{"compound": "LiYB4H16", "space_group": "P-42m, No. 111", "system": "neutral H interstitial (H_i), 44-atom supercell", "method": "HSE06+D3(BJ)", "calculated largest Eg near the Fermi energy [eV]": 3.654, "calculated electronic gap between occupied and empty levels [eV]": 3.654, "net spin magnetic moment per cell [Bohr magnetons]": 1, "largest single-site spin moment (m_max) [Bohr magnetons]": 0.354}
{"compound": "LaCuOTe", "space_group": "P4/nmm, No. 129", "system": "neutral O vacancy (V_O), 32-atom supercell", "method": "DD-RSH-CAM", "calculated largest Eg near the Fermi energy [eV]": 1.360, "calculated electronic gap between occupied and empty levels [eV]": 1.360, "experiment": "undoped LaCuOTe (P4/nmm): band gap = 2.4 eV (indirect)"}
{"compound": "NbVO5", "space_group": "Pnma, No. 62", "system": "Ge on the O site (Ge_O) (site 3 of 4), site fraction 1/20", "method": "PBEsol", "remark": "doubtful: the moment doesn't fit the electron count, so bands are partly filled on this k-mesh", "calculated largest Eg near the Fermi energy [eV]": 1.517, "calculated electronic gap between occupied and empty levels [eV]": 0.000}
{"compound": "orthorhombic GdAlO3", "system": "As on the Al site (As_Al), site fraction 1/8", "method": "HSE06", "remark": "doubtful", "calculated largest Eg near the Fermi energy [eV]": 4.560, "experiment": "undoped GdAlO3 (Pnma): optical gap = 7.08 eV (host exciton energy)"}
{"compound": "Cu3Nb2O8", "space_group": "P-1, No. 2", "system": "Ca on the Cu site (Ca_Cu) (site 1 of 2), site fraction 1/6", "method": "HSE06", "remark": "not the ground state; doubtful", "calculated largest Eg near the Fermi energy [eV]": 2.969, "experiment": "Cu3Nb2O8 (P-1): band gap = 2.5 eV (film, 145 nm, 295 K, UV-vis absorption edge)"}
{"compound": "orthorhombic BeSiN2", "space_group": "Pna21", "method": "TASK", "calculated largest Eg near the Fermi energy [eV]": 6.561, "calculated electronic gap between occupied and empty levels [eV]": 6.561}
{"compound": "m-HfO2", "system": "Br on the O site (Br_O) (3-fold site), site fraction 1/16", "method": "SCAN+rVV10", "calculated largest Eg near the Fermi energy [eV]": 3.208, "calculated electronic gap between occupied and empty levels [eV]": 0.453, "experiment": "undoped HfO2 (monoclinic, P21/c): band gap = 5.7 eV"}
{"compound": "Ba2SiS4", "space_group": "Ama2, No. 40", "method": "HSE12", "calculated largest Eg near the Fermi energy [eV]": 4.413, "calculated electronic gap between occupied and empty levels [eV]": 4.413}
{"compound": "Zn6S3SeTe2", "space_group": "Cm, No. 8", "method": "HSE06", "calculated largest Eg near the Fermi energy [eV]": 1.877, "calculated electronic gap between occupied and empty levels [eV]": 1.877}
{"compound": "stannite-type Cu2HgGeS4", "system": "Nb on the Hg site (Nb_Hg), site fraction 1/5", "method": "PBEsol", "remark": "doubtful: the moment doesn't fit the electron count, so bands are partly filled on this k-mesh", "calculated largest Eg near the Fermi energy [eV]": 0.285, "calculated electronic gap between occupied and empty levels [eV]": 0.000, "experiment": "undoped Cu2HgGeS4 (high-temperature orthorhombic, Pmn21): band gap = 1.6 eV"}
{"compound": "zinc-blende BeS", "space_group": "F-43m, No. 216", "method": "HSE06", "calculated largest Eg near the Fermi energy [eV]": 4.096, "calculated electronic gap between occupied and empty levels [eV]": 4.096, "experiment": "band gap = 5.5 eV"}
{"compound": "Ga7AlP6As2", "space_group": "Cmm2", "method": "TASK", "calculated largest Eg near the Fermi energy [eV]": 2.268, "calculated electronic gap between occupied and empty levels [eV]": 2.268}
{"compound": "GeBi4Te7", "space_group": "P-3m1, No. 164", "system": "Rh on the Bi site (Rh_Bi) (site 2 of 2), site fraction 1/16", "method": "SCAN", "calculated largest Eg near the Fermi energy [eV]": 0.548, "calculated electronic gap between occupied and empty levels [eV]": 0.548, "experiment": "undoped GeBi4Te7 (P-3m1): band gap = 0.21 eV (electrical resistivity)"}
{"compound": "ordered Ga0.5Al0.5As", "space_group": "P3m1, No. 156", "system": "neutral Ga vacancy (V_Ga) (site 1 of 3), 48-atom supercell", "method": "mBEEF", "remark": "doubtful: the moment doesn't fit the electron count, so bands are partly filled on this k-mesh", "calculated largest Eg near the Fermi energy [eV]": 0.834, "calculated electronic gap between occupied and empty levels [eV]": 0.000}
{"compound": "KTaO3", "space_group": "Pm-3m", "system": "Cs substituting for K, 14.3% Cs", "method": "DD-r2SCANH", "calculated largest Eg near the Fermi energy [eV]": 3.960, "calculated electronic gap between occupied and empty levels [eV]": 3.960, "experiment": "undoped KTaO3 (perovskite, Pm-3m): band gap = 3.5 eV"}
{"compound": "PtPd2Te3Se3", "system": "neutral Pd-on-Te antisite defect (Pd_Te) in a sheet, 36-atom supercell", "method": "HSE06", "remark": "doubtful", "calculated largest Eg near the Fermi energy [eV]": 0.928, "calculated electronic gap between occupied and empty levels [eV]": 0.928}